Calculations on Al3BN4 [Pm] with DFT (PBE) yield a shortest distance from Al to its first shell of neighbours of 1.843 Å and a longest distance from Al to its first shell of neighbours of 1.959 Å.

Calculations on 2H-barium manganite [P6_3/mmc] (FM state) with DFT (PBE) yield a volume of 14 Å³/atom. In the lab, BaMnO3 (P63/mmc) shows a volume of 13.54 Å³/atom (diffraction).

Calculations on Si5CGe4 [R3m] ((0001) biaxial strain, ε = +2%) with DFT (PBEsol) yield a volume of 20 Å³/atom.

With DFT (PBEsol), we obtain for NiIn2S4 (nickel indium sulfide) [Fd-3m] a net moment of 0.2 μB/atom.

Calculations on In3PAs2 [I-4m2] with DFT (PBEsol) yield a lowest optical phonon at the zone centre (negative if imaginary) of 48.47 cm⁻¹.

With r2SCAN meta-GGA, we obtain for zinc-blende SiGe [F-43m] a volume of 21 Å³/atom.

With DFT (PBEsol), we obtain for ordered Ta0.2Nb0.8C [C2/m] (under uniaxial strain of +1.5% in the [010] direction) a lattice constant a of 10.38 Å, a lattice constant b of 3.191 Å, a lattice constant c of 7.672 Å, a density of 9.182 g/cm³, a mean distance to the nearest neighbour of 2.212 Å and a shortest distance from C to its first shell of neighbours of 2.202 Å.

With r2SCAN meta-GGA, we obtain for Al2InSc2N5 [I4/mmm] (under uniaxial strain of -1% in the [001] direction) a hole mass (harmonic mean over directions) of 0.385 m_e.

Calculations on AlGa2NAs2 [P3m1] ((0001) biaxial strain, ε = -1.5%) with DFT (PBE) yield a density of states within about 0.2 eV of the Fermi level of 0.105 states/eV per atom, an energy relative to the unstrained cell of 4.499 meV/atom and a mean in-plane stress, positive in tension of -2.342 GPa.

With DFT (PBEsol), we obtain for alpha-cristobalite silica [P4_12_12] (remark: doubtful) a volume of 15 Å³/atom. As measured, it has a volume of 14.11 Å³/atom (10 K, diffraction).

With SevenNet-0 (machine-learned potential), we obtain for Zn4CuO5 [I-4m2] an elastic constant C44 of 50.52 GPa, a Poisson's ratio (Hill average) of 0.394, a longitudinal speed of sound in a polycrystal of 5.581 km/s, a transverse speed of sound in a polycrystal of 2.333 km/s and an elastic Debye temperature of 340.6 K.

Calculations on VNb2N3 [Immm] with DFT (PBE) yield a density of states within about 0.2 eV of the Fermi level of 0.573 states/eV per atom, a spin polarisation near the Fermi level of 22.86 % and a largest spin moment on one atom of 0.896 μB.